Simulation summary

[r2SCAN] cesium rubidium bismuth sulfide (CsRbBi2S4) (#5), shear strain of +3.6% between the [100] and [010] directions (remark: without LO-TO splitting): ω_max(Γ) = 306 1/cm
[MACE-MPA-0 (machine-learned potential)] indium aluminum arsenide (In5Al3As8) (#8) (remark: without LO-TO splitting): ω_max(Γ) = 334 1/cm
[PET-OMat-S (machine-learned potential)] osmium arsenide (Os3As2) (#164), shear strain of +1.5% between the [0001] and [11-20] directions (remark: without LO-TO splitting): ω_max(Γ) = 261 1/cm
[PBEsol] potassium strontium mercury phosphide (KSrHgP) (#216) (remark: without LO-TO splitting): ω_max(Γ) = 162 1/cm
[PET-OMAD-S (machine-learned potential)] In2S2Se (Imm2) (remark: without LO-TO splitting): ω_max(Γ) = 294 1/cm
[PBEsol] delafossite AgAlO2 (R-3m), at 6 GPa (remark: without LO-TO splitting): ω_max(Γ) = 724 1/cm; vs experimental value: AgAlO2 (3-layer polytype, R-3m) at ambient pressure: highest zone-centre phonon 711 cm⁻¹ (powder, Raman)
[MACE-MPA-0 (machine-learned potential)] MoNi2Ga (P4/mmm) (remark: without LO-TO splitting): ω_max(Γ) = 229 1/cm
[SOGGA] cesium lithium nickel fluoride (CsLiNiF6) (#149), at the lattice parameters of CsLiPdF6 (remark: without LO-TO splitting): ω_max(Γ) = 628 1/cm
[PBEsol] PdInSn intermetallic (#186) (remark: without LO-TO splitting): ω_max(Γ) = 165 1/cm
[PET-OMat-S (machine-learned potential)] Pt7Ag intermetallic (#225) (remark: without LO-TO splitting): ω_max(Γ) = 205 1/cm
[HSE06+D3] H1 I1 Te1 Zr1 (#160) (remark: without LO-TO splitting): ω_max(Γ) = 979 1/cm
[r2SCAN] Al3 As2 Ga1 P2 (#160) (remark: without LO-TO splitting): ω_max(Γ) = 450 1/cm
[MACE-MPA-0 (machine-learned potential)] Ag1 Cu1 S1 Si1 Te3 Zn1 (#1), -0.8% isotropic strain within the (001) plane (remark: without LO-TO splitting): ω_max(Γ) = 382 1/cm
[PBEsol] indium oxide (InO) (#71) (remark: without LO-TO splitting): ω_max(Γ) = 515 1/cm
[HSE06] VTiSiC3 (P3m1), at 3 GPa (remark: without LO-TO splitting): ω_max(Γ) = 824 1/cm
[r2SCAN] epsilon-TiO, -2.4% biaxial (10-10) strain at constant perpendicular cell length (remark: without LO-TO splitting): ω_max(Γ) = 627 1/cm
[HSE06] In3 Na1 P2 S2 (#115) (remark: without LO-TO splitting): ω_max(Γ) = 344 1/cm
[r2SCAN] NiAs-type SnCu, +2.4% biaxial (10-10) strain at constant perpendicular cell length (remark: without LO-TO splitting): ω_max(Γ) = 197 1/cm
[r²SCAN+D3(BJ)] 3R-MoS2 (#160), at a pressure of 2 GPa (remark: without LO-TO splitting): ω_max(Γ) = 475 1/cm; vs experimental value: MoS2 (P63/mmc) at ambient pressure: highest zone-centre phonon 470 cm⁻¹ (300 K, infrared reflectivity)
[r2SCAN] As1 In4 P2 Sb1 (#156) (remark: without LO-TO splitting): ω_max(Γ) = 320 1/cm
[HSE06] Mn2CoSn3 intermetallic (#65) (remark: without LO-TO splitting): ω_max(Γ) = 253 1/cm
[LDA] InCu intermetallic (#194) (remark: without LO-TO splitting): ω_max(Γ) = 256 1/cm
[rev-vdW-DF2] rhombohedral BS (remark: without LO-TO splitting): ω_max(Γ) = 1031 1/cm; vs experimental value: highest zone-centre phonon 1041 cm⁻¹ (rhombohedral layered r-BS, powder, Raman scattering)
[PET-MAD-S 1.6 (machine-learned potential)] zirconium nitride (Zr4N3) (#166) (remark: without LO-TO splitting): ω_max(Γ) = 473 1/cm
[HSE06] Ti5Ir intermetallic (#65) (remark: without LO-TO splitting): ω_max(Γ) = 308 1/cm
[r2SCAN] MgYAlPb2 intermetallic (#156) (remark: without LO-TO splitting): ω_max(Γ) = 239 1/cm
[PBEsol] Ge1 Mg1 S4 Zn1 (#82), under uniaxial strain of +2.4% in the [110] direction, other dimensions fixed (remark: without LO-TO splitting): ω_max(Γ) = 376 1/cm
[PET-OMat-S (machine-learned potential)] Al4C2SSe (I-4) (remark: without LO-TO splitting): ω_max(Γ) = 738 1/cm
[PBEsol] LaWN3 (P21/m), on the lattice of YWN3 (remark: without LO-TO splitting): ω_max(Γ) = 976 1/cm
[PBEsol] C1 N1 Nb1 Zr1 (#123) (remark: without LO-TO splitting): ω_max(Γ) = 600 1/cm
[PBEsol] Cu2 Ge1 S1 Te3 Zn1 (#8), under uniaxial strain of +3.6% in the [010] direction (remark: without LO-TO splitting): ω_max(Γ) = 301 1/cm
[PBEsol] YScHf (I4mm) (remark: without LO-TO splitting): ω_max(Γ) = 185 1/cm